Simulation summary

La<sub>2</sub>ScAlO<sub>6</sub> in Fm-3m / AM05 / calculated minimum direct band gap: 3.122 eV
KH<sub>3</sub>F<sub>4</sub> in R-3c / LDA (remark: doubtful: it relaxed to a cell whose proportions differ from the given one's by over 8%) / cell volume per atom: 10.1 Å3/atom; vs measured: volume 11.86 Å³/atom (diffraction)
HfGeO<sub>4</sub> (hafnium germanate) in Cmmm / GW (G₀W₀@PBE) / calculated VBM–CBM gap: 3.06 eV
HfZrC<sub>2</sub> in R-3m, under biaxial strain of +2% in the (0001) plane / PBEsol / lowest zone-centre optic mode frequency (negative when imaginary): 159.8 cm⁻¹
MnO (manganese monoxide) in R-3m / WC / maximum site-projected spin moment: 4.351 Bohr magnetons; vs measured: ordered moment 4.61 μB (for Mn, 2 K, neutron powder diffraction)
HfZrSe<sub>4</sub> in R-3m / PBEsol / cell volume per atom: 21.1 Å3/atom
Ba<sub>2</sub>TiSnO<sub>6</sub> in P4/mmm, keeping the Sr<sub>2</sub>TiSnO<sub>6</sub> lattice / PBE / mean NN distance: 2.151 Å / average Ba-site bond length (12 nearest neighbors): 2.850 Å
Hf3VWC5 in R3m / PET-OMat-S (machine-learned potential) / Voigt–Reuss–Hill shear modulus: 179.9 GPa / isotropic Young's modulus in the Voigt–Reuss–Hill (VRH) scheme: 440.1 GPa / C<sub>11</sub>: 492.5 GPa / C<sub>12</sub>: 146.0 GPa / C<sub>13</sub>: 158.0 GPa / C<sub>33</sub>: 475.1 GPa
Co<sub>5</sub>Ge<sub>2</sub>Si<sub>3</sub> in P4/mmm / LDA / total magnetic moment per atom: 0.20 μB/atom
GeSiO<sub>4</sub> in I-4 / PBEsol / C<sub>33</sub>: 63.25 GPa / C<sub>44</sub>: 21.26 GPa / VRH Poisson's ratio: 0.158 / isotropic aggregate V<sub>P</sub>: 4.392 km/s / polycrystalline transverse sound velocity: 2.800 km/s / θ<sub>D</sub> from the mean sound velocity: 367.7 K
Pb3ZrTi2O9 in Pmm2 / SCAN (remark: doubtful: it includes the strain energy of another functional's geometry) / enthalpy of formation: -2.66 eV per atom
Sr2HfMnO6 in P4/mmm / PET-OMat-S (machine-learned potential) (remark: not the ground state) / cell volume per atom: 13.1 Å3/atom
Ag<sub>3</sub>AsO<sub>4</sub> (silver orthoarsenate) in P-43n / MACE-MPA-0 (machine-learned potential) / enthalpy of formation: -0.75 eV per atom; vs measured: formation enthalpy -634.6 kJ/mol
CuPt-ordered Ga<sub>2</sub>PAs in R3m / PBE / cell volume per atom: 22.2 Å3/atom
NiV<sub>2</sub>S<sub>4</sub> in C2/m, [100], [010] shear strain component = +3.38% / r2SCAN / density of states within about 0.2 eV of the Fermi energy: 0.698 states/eV per atom
2H-tungsten disulphide, -1.5% [11-20] uniaxial strain / rVV10 (remark: without LO-TO splitting) / top zone-centre optical mode: 420 cm⁻¹; vs measured: WS2 (P63/mmc): highest zone-centre phonon 438 cm⁻¹ (at 300 K, by infrared reflectance, on a pressed pellet)
HfZrO4 in Pmmn, +0.8% biaxial strain in the (001) plane / PBE / cell volume per atom: 11.5 Å3/atom
SrHfNi2Sb2 in R3m, -1% uniaxial strain along [1-100] / PBEsol / cell volume per atom: 21.4 Å3/atom
Mg<sub>2</sub>CdSn<sub>5</sub>O<sub>8</sub> in Pm, pressurized to 2 GPa / MACE-MPA-0+D3(BJ) (machine-learned potential) / cell volume per atom: 16.3 Å3/atom
D022 tantalum trialuminide in I4/mmm, -2% [001] uniaxial strain / PBE (remark: without LO-TO splitting) / top zone-centre optical mode: 348 cm⁻¹
VS<sub>2</sub> (vanadium(IV) sulfide), atomically thin sheet / revPBE / density of states within about 0.2 eV of the Fermi energy: 0.760 states/eV per atom
RuIr<sub>2</sub>Co in C2/m, under biaxial strain of +1.6% in the (001) plane / PBE / density of states within about 0.2 eV of the Fermi energy: 1.183 states/eV per atom / mean carrier speed at the Fermi energy: 4.082 10⁵ m/s / spin polarization near E<sub>F</sub>: -12.41 % / maximum site-projected spin moment: 1.360 Bohr magnetons / strain energy per atom: 12.00 meV per atom / average in-plane stress (tensile positive): 8.672 GPa
TiAl in P-6m2 / PBEsol (remark: doubtful: it includes the strain energy of another functional's geometry) / energy relative to the CuPt-type phase: -62.10 meV per atom
beta-quartz germanium oxide / MACE-MPA-0 (machine-learned potential) / cell volume per atom: 16.8 Å3/atom; vs measured: GeO2 (P42/mnm): volume 9.21 Å³/atom (diffraction)
MoSbBr in P-6m2, pressurized to 2 GPa / PBE+D3(BJ) / density of states within about 0.2 eV of the Fermi energy: 0.981 states/eV per atom
VPtS2Se2 in P3m1, on the lattice of SnPtS2Se2 / PBE / density of states within about 0.4 eV of the Fermi energy: 0.550 states/eV per atom / spin polarization near E<sub>F</sub>: 75.82 % / maximum site-projected spin moment: 1.402 Bohr magnetons
hexagonal nickel monotelluride / SevenNet-0 (machine-learned potential) / enthalpy of formation: -0.20 eV per atom; vs measured: formation enthalpy -38 kJ/mol, or -0.197 eV/atom (298 K)
WMoS<sub>4</sub> in P-6m2, pressurized to 0.5 GPa / PBE+D3(BJ) / cell volume per atom: 17.2 Å3/atom
ZrNbN2 in P4/mmm, +2.4% biaxial strain in the (001) plane / PBE / strain perpendicular to the (001) plane: -1.090 %
Ga3NPAs in P3m1, +3.6% biaxial strain in the (11-20) plane / PET-OMAD-S (machine-learned potential) / cell volume per atom: 18.6 Å3/atom
HfSn<sub>3</sub>Se<sub>8</sub> in Cmmm, pressurized to 1.5 GPa / r2SCAN / cell length a: 10.32 Å / unit-cell parameter b: 11.32 Å / lattice parameter c: 5.213 Å / density ρ: 6.362 g/cc / mean NN distance: 2.788 Å / average Se-site bond length (4 nearest neighbors): 2.865 Å
In<sub>3</sub>Ga<sub>2</sub>AlN<sub>6</sub> in P3m1 / HSE06@PBE / calculated minimum direct band gap: 1.195 eV